Formula; Space group; System; Theory; Result; experiment
Sc2GaN3; P-3m1; -; PET-OMat-S+D3(BJ) (machine-learned potential); "mean lattice thermal conductivity at 300 K 11.01 W/(m K); lattice thermal conductivity across the c axis at 300 K 12.07 W/(m K); lattice thermal conductivity along the c axis at 300 K 8.887 W/(m K); mean lattice thermal conductivity at 300 K with a single isotope of each element 11.08 W/(m K)"; -
GaN2Sc; No. 166; -; PET-MAD-S 1.6 (machine-learned potential); "mean lattice thermal conductivity at 300 K 4.692 W/(m K); lattice thermal conductivity across the c axis at 300 K 5.528 W/(m K); lattice thermal conductivity along the c axis at 300 K 3.022 W/(m K); mean lattice thermal conductivity at 300 K with a single isotope of each element 4.699 W/(m K)"; -
otavite (CCdO3); -; under uniaxial strain of -0.75% in the [0001] direction; PET-OMAD-S (machine-learned potential); "mean lattice thermal conductivity at 300 K 3.904 W/(m K); lattice thermal conductivity across the c axis at 300 K 3.964 W/(m K); lattice thermal conductivity along the c axis at 300 K 3.784 W/(m K); mean lattice thermal conductivity at 300 K with a single isotope of each element 3.943 W/(m K)"; -
cubic CaF2; -; -; PET-OMAD-S (machine-learned potential); "mean lattice thermal conductivity at 300 K 8.867 W/(m K); mean lattice thermal conductivity at 300 K with a single isotope of each element 8.912 W/(m K)"; thermal conductivity 9.71 W/(m K) (298 K)
2H-SeZn; -; at 1 gigapascals; PET-OMat-S (machine-learned potential); "mean lattice thermal conductivity at 300 K 14.84 W/(m K); lattice thermal conductivity across the c axis at 300 K 14.59 W/(m K); lattice thermal conductivity along the c axis at 300 K 15.33 W/(m K); mean lattice thermal conductivity at 300 K with a single isotope of each element 15.54 W/(m K)"; SeZn (F-43m) at ambient pressure: thermal conductivity 18 W/(m K) (polycrystal, CVD), thermal conductivity 18 W/(m K) (300 K, CVD material)
Li2O; No. 225; at 4 gigapascals; PET-OMAD-S (machine-learned potential); "mean lattice thermal conductivity at 300 K 25.42 W/(m K); mean lattice thermal conductivity at 300 K with a single isotope of each element 26.44 W/(m K)"; -
ZnO; F-43m; -; PBEsol; "mean lattice thermal conductivity at 300 K 51.31 W/(m K); mean lattice thermal conductivity at 300 K with a single isotope of each element 57.63 W/(m K)"; ZnO (P63mc): thermal conductivity 60 W/(m K) (300 K)
GaAlP2; P3m1; -; PET-OMAD-S+D3(BJ) (machine-learned potential); "mean lattice thermal conductivity at 300 K 45.80 W/(m K); lattice thermal conductivity across the c axis at 300 K 49.71 W/(m K); lattice thermal conductivity along the c axis at 300 K 37.98 W/(m K); mean lattice thermal conductivity at 300 K with a single isotope of each element 46.96 W/(m K)"; -